{"formula": "SnS2", "case": "sheet, two layers, parallel, S over Sn", "xc": "PBE+D3(BJ)", "ionization potential (IP) [eV]": 6.74}
{"formula": "ε-HfH2", "xc": "DFT-PBEsol", "DOS near E_F (about ±0.4 eV) [states/eV per atom]": 0.187}
{"formula": "Sn", "sg": "P6/mmm, #191", "xc": "SevenNet-0 (machine-learned potential)", "average volume per atom [Å^3/atom]": 28.8, "experiment": "Sn (I41/amd): volume = 27.06 Å³/atom (298 K, diffraction)"}
{"formula": "WTe2", "case": "sheet, two layers, parallel, Te over a hollow", "xc": "DFT (LDA)", "remark": "doubtful", "EA [eV]": 3.85}
{"formula": "Sn2TeSe", "sg": "P4/mmm", "xc": "DFT-PBEsol", "average volume per atom [Å^3/atom]": 30.1}
{"formula": "Sc2TaNbO8", "sg": "P2", "case": "1 + 1 superlattice", "xc": "DFT (LDA)", "remark": "doubtful", "average nearest-neighbor distance [Å]": 1.922}
{"formula": "WNbMo2", "sg": "Fm-3m, #225", "xc": "PET-OMat-S (machine-learned potential)", "enthalpy of formation [eV per atom]": -0.09}
{"formula": "Al2GeI2", "case": "sheet, two layers, turned 180°, I over Al", "xc": "LDA (VWN)", "calculated band gap [eV]": 0.00}
{"formula": "NaBiTe2", "sg": "I41/amd", "xc": "DFT-PBEsol", "average volume per atom [Å^3/atom]": 31.6}
{"formula": "V3Mn3SnPb", "sg": "P-6m2", "case": "1 + 1 superlattice", "xc": "PET-OMat-S (machine-learned potential)", "B_0 [GPa]": 103}
{"formula": "HfTiPd2Cd2Zn2", "sg": "Pmm2, #25", "case": "periodic 1/1 multilayer", "xc": "DFT-PBEsol", "enthalpy of formation [eV per atom]": -0.24}
{"formula": "InTe", "case": "isolated sheet, bilayer, 180° twist, Te on top of Te", "xc": "RPBE+D3(BJ)", "calculated band gap [eV]": 1.30}